Simulation summary

Q: What does PBEsol give for YZrBi (I4/mmm)?
A: The average volume per atom is 26 Å3/atom.

Q: What does r²SCAN+rVV10 give for B2 RuSc (Pm-3m)?
A: The average volume per atom is 16 Å3/atom.
Experiment gives RuSc (Pm-3m) a volume of 16.43 Å³/atom (diffraction).

Q: What does r2SCAN give for Mo3O36Sc17Ti (P1)?
A: The average volume per atom is 11 Å3/atom.

Q: What does r2SCAN give for CNbV2 (Cmcm)?
A: The average volume per atom is 12 Å3/atom.

Q: What does r2SCAN give for Na4SiO4 (P-1)?
A: The average volume per atom is 13 Å3/atom.
Measurements on it find a volume of 12.71 Å³/atom (diffraction).

Q: What does r2SCAN give for B16Sc7Ti (P6/mmm)?
A: The average volume per atom is 10 Å3/atom.

Task: estimate the r²SCAN+rVV10 result for Rh3Se8 (R-3).
Answer: average volume per atom 20 Å3/atom
As measured, it has a volume of 19.29 Å³/atom (diffraction).

Task: estimate the r²SCAN+rVV10 result for CuAu-ordered copper indium telluride (P-4m2).
Answer: average volume per atom 30 Å3/atom
As measured, CuInTe2 (I-42d) has a volume of 29.33 Å³/atom (diffraction).

Q: What does r²SCAN+rVV10 give for Ga3Hf5 (P63/mcm)?
A: The average volume per atom is 19 Å3/atom.
Measurements on it find a volume of 19.48 Å³/atom (diffraction).

Q: What does PBEsol give for Fe6LuSn6 (P6/mmm)?
A: The average volume per atom is 16 Å3/atom.

Task: estimate the r²SCAN+U result for Bi2CuFeO6 (R3).
Answer: average volume per atom 12 Å3/atom

Task: estimate the r²SCAN+rVV10 result for HfMoO4 (Cmmm).
Answer: average volume per atom 12 Å3/atom

Q: What does r2SCAN give for B1 rubidium iodide?
A: The average volume per atom is 51 Å3/atom.
When RbI (Fm-3m) is measured, the volume is 49.47 Å³/atom (diffraction).

Q: What does r2SCAN give for Ag2CdSiTe3Se (Cm)?
A: The average volume per atom is 30 Å3/atom.

Task: estimate the r2SCAN result for B4NbTi (P6/mmm).
Answer: average volume per atom 9 Å3/atom

Task: estimate the r2SCAN result for NaNi2Se2 (P-3m1).
Answer: average volume per atom 18 Å3/atom

Q: What does r2SCAN give for Mn3Sn2Ge (P6/mmm)?
A: The average volume per atom is 18 Å3/atom.

Task: estimate the r²SCAN+rVV10 result for CaI4Sr (P2/m).
Answer: average volume per atom 43 Å3/atom

Q: What does r²SCAN+rVV10 give for Heusler Rh2CuSn (Fm-3m)?
A: The average volume per atom is 14 Å3/atom.
Experiment gives it a volume of 14.51 Å³/atom (diffraction).

Task: estimate the r2SCAN result for Ba2PtTe (Fm-3m).
Answer: average volume per atom 33 Å3/atom

Task: estimate the r²SCAN+rVV10 result for AsPo2Ti2 (R-3m).
Answer: average volume per atom 24 Å3/atom

Q: What does r2SCAN give for AsC2Hf3 (P63/mmc)?
A: The average volume per atom is 15 Å3/atom.

Task: estimate the r2SCAN result for AgInTi4 (Cmmm).
Answer: average volume per atom 18 Å3/atom

Q: What does r2SCAN give for FePt15Sc16O56 (R-3m)?
A: The average volume per atom is 11 Å3/atom.